crystal; symmetry; case; observed; functional; result
Lu2SF4; R-3m, no. 166; -; -; G₀W₀@r2SCAN (with r2SCAN's spin-orbit coupling added); "theoretical Eg^dir (G0W0+SOC) 6.14 eV; theoretical difference between the direct and fundamental band gaps (G0W0+SOC) 0.00 eV"
KMn2S2; I4/mmm, no. 139; -; -; GGA-PBE; formation energy per atom -0.8 eV atom⁻¹
Cs2NaAsO4; P21/m; -; volume = 19.27 Å³/atom (diffraction); r²SCAN; volume per atom 19 Å³/atom
WNi2Os; Pmmn; -; -; r²SCAN; "crystallographic density Dx 16.16 g/cm^3; decomposition energy ΔEd (compound minus competing phases) 45 meV atom⁻¹; E_coh 6.36 eV atom⁻¹; density of states at the Fermi level 0.78 per eV per atom"
CoWF6; R-3, no. 148; element: W; -; r2SCAN+U+V (U and V by linear response); highest r2SCAN+U+V on-site magnetic moment 2.67 μB
LaSbN2; P212121, no. 19; -; -; diffusion Monte Carlo on cohesion (with LDA's fixed nodes); DMC atomization energy per atom 4.86 eV atom⁻¹
TaNiP; P-62m, no. 189; -; -; GGA-PBE; magnetic moment 0.0 μB per atom
BPO4; Pc; -; -; r²SCAN; formation energy per atom -2.5 eV atom⁻¹